{"formula": "ordered ZnSe0.75Te0.25", "sg": "Cm", "xc": "WC", "remark": "doubtful: it includes the strain energy of another functional's geometry", "energy of formation [eV per atom]": -0.6}
{"formula": "ordered Hf0.5Ti1.5Ge", "sg": "I4mm", "xc": "DFT-LDA", "energy of formation [eV per atom]": -0.7}
{"formula": "TiZrSn2As2", "sg": "P4mm", "xc": "r²SCAN", "energy of formation [eV per atom]": -0.4}
{"formula": "Ni3PdZn4As4", "sg": "P-43m", "xc": "GGA-PBEsol", "energy of formation [eV per atom]": -0.3}
{"formula": "NaNCO", "sg": "R3m", "xc": "r²SCAN", "energy of formation [eV per atom]": -1.1, "experimental value": "formation enthalpy = -405 kJ/mol (298.15 K, critically evaluated thermochemical data)"}
{"formula": "ScRhPt2", "sg": "P4/mmm", "xc": "PET-MAD-S 1.6 (machine-learned potential)", "energy of formation [eV per atom]": -1.0}
{"formula": "Ca8N2P2TeSe", "sg": "Amm2", "xc": "BEEF-vdW", "energy of formation [eV per atom]": -1.3}
{"formula": "Rb2CdZn2O4", "sg": "C2/m", "xc": "r²SCAN", "energy of formation [eV per atom]": -1.4}
{"formula": "Cs2HgI", "sg": "Cmcm", "xc": "DFT-LDA", "remark": "doubtful: it includes the strain energy of another functional's geometry", "energy of formation [eV per atom]": -1.0}
{"formula": "ScPt2Zn2Ga2", "sg": "R-3m", "xc": "TM", "remark": "doubtful: it includes the strain energy of another functional's geometry", "energy of formation [eV per atom]": -0.7}
{"formula": "KMg4As3", "sg": "R-3m", "xc": "HSE", "energy of formation [eV per atom]": -0.8}
{"formula": "Co2Ni4Pt3", "sg": "C2/m", "xc": "r²SCAN", "energy of formation [eV per atom]": 0.0}